Computed values

Formula	Symmetry	Case	Theory	Calculated E_gap [eV]	expt.
monoclinic S3Si2Te3Zn2	C2/m	-	DFT (PBEsol)	0.00	-
orthorhombic O6Sr2TiZr	Pmm2	-	DFT (r2SCAN)	2.92	-
rhombohedral AlGaO3	R3c	-	HSE06@PBE	5.68	AlGaO3 (alloy, R-3c): band gap 6.45 eV (film, XPS energy-loss onset)
monoclinic InKP2S7	C2	(010) in-plane biaxial strain of +3%, no out-of-plane cell relaxation	HSE06@PBE	3.05	-